monoclinic ordered RhSi0.5Ge0.5 [P2_1/c], 2/2 superlattice by SevenNet-0 (machine-learned potential) → V/N 14.8 Å3/atom
wurtzite InSb by PBE+D3(BJ) → V/N 34.7 Å3/atom [measured: InSb (F-43m): volume = 34.12 Å³/atom (diffraction)]
LaYBr3Cl3 [P3], 2 + 2 superlattice by MACE-MPA-0 (machine-learned potential) → V/N 29.1 Å3/atom
In3GaTe2S2 [P3m1] by MACE-MPA-0+D3(BJ) (machine-learned potential) → V/N 29.6 Å3/atom
orthorhombic CrMo [Cmmm], 3/3 superlattice by DFT (PBEsol) → V/N 13.4 Å3/atom
rhombohedral LiBiSn2O6 [R3] by MACE-MPA-0 (machine-learned potential) → V/N 13.0 Å3/atom
trigonal ordered Cd0.25Mg0.25Zn0.5Se0.5S0.5 [P3m1], 2/2 superlattice by PET-OMat-S+D3(BJ) (machine-learned potential) → V/N 23.2 Å3/atom
tetragonal InBSb2 [P-4m2] by PBE+D3(BJ) → V/N 25.9 Å3/atom